Within PBE, IrCu5Al6 (space group Pmmm, No. 47) is found to have a near-Fermi-level density of states (DOS, window half-width ≈ 0.4 eV) of 0.234 states/eV per atom.

Within PBEsol, a thin film exposing the (001) face of calcium monosilicide (CaSi) (ca. 10 Å thick, outermost calcium exchanged for strontium) is found to have a mean nearest-neighbour distance of 2.731 Å, a separation of the outermost nuclei along the surface normal of 8.550 Å and a substituent–host nearest-neighbor distance in the film of 3.125 Å.

A neutral Ga_Se center in a sheet of Ga2SeS (32 atoms per supercell) was studied in HSE06 (remark: doubtful), where its electron affinity (EA) equals 4.95 eV.

Within LDA, a (0001)-oriented surface of quartz (silica) (space group P3221, No. 154) (thickness t = 7.3 Å) is found to have a calculated lowest direct bandgap of 3.751 eV. In the lab, bulk SiO2 (P42/mnm) shows an optical gap of 8.75 eV (single crystal, 290 K, optical absorption threshold).

the (10-10) Hf2ZrCN2 surface (space group P-3m1, No. 164) (thickness t = 11.3 Å) was studied in r²SCAN+rVV10 (remark: doubtful: it includes the strain energy of another functional's geometry), where its surface energy σ equals 3.14 J/m^2.

Within PBE, the (100) Ti2SiSn surface (space group Pmn21, No. 31) (thickness t = 5.7 Å) is found to have a mean nearest-neighbour distance of 2.651 Å, a film thickness measured between the outermost atomic centers of 4.503 Å and a closest atom–atom distance of 2.596 Å.

rhombohedral GaLaO3 (space group R-3c) was studied in MACE-MPA-0 (machine-learned potential), where its formation energy per atom equals -2.84 eV atom⁻¹.

A Ba_K center in phase III potassium nitrate (1 in every 7 substituted) was studied in PBE+D3, where its net μ_spin per cell equals 1 μ_B and its largest local spin magnetic moment μ_spin equals 0.118 μ_B.

Within PBEsol, Ag2Sb2Te3Se (space group I4/mmm, No. 139) is found to have a near-Fermi-level density of states (DOS, window half-width ≈ 0.4 eV) of 0.392 states/eV per atom.

the (11-20) Cu2InAlO4 surface (space group R-3m, No. 166) (thickness t = 7.7 Å) was studied in PBE, where its E_vac − E_VBM equals 4.39 eV.

Within WC, a (100) film of Zr3Si2 (about 11 Å thick, with Ga for the outermost Si) is found to have a calculated bandgap of 0.00 eV.

Within r2SCAN, a neutral Ge vacancy in beta-Ge3N4 (space group P63/m) (42-atom cell, Ge-rich) (remark: doubtful: it includes the strain energy of another functional's geometry) is found to have a formation enthalpy of 9.07 eV.